- MgZn3O4 (space group Pm-3m): PBE0 (remark: doubtful: it includes the strain energy of another functional's geometry) ΔE_mix vs. Fm-3m MgO and Fm-3m ZnO -3.155 meV per atom
- TaNbMoCo9 (space group R3m): PBE (remark: doubtful: it includes the strain energy of another functional's geometry) formation enthalpy -0.1 eV/atom
- MgGeN2 (space group R-3m), O substituting for N, 1 in 14: PBEsol calculated widest band gap in the vicinity of the Fermi level 2.294 eV, calculated gap between the highest occupied and lowest unoccupied levels 0.000 eV; vs experimental value: MgGeN2 (Pna21): band gap = 4.28 eV (film, optical transmittance)
- TiGa₃, (100) slab, thickness ~8 Å, Ge replacing the outermost Ga atoms: PBEsol E_vac − E_F 4.3 eV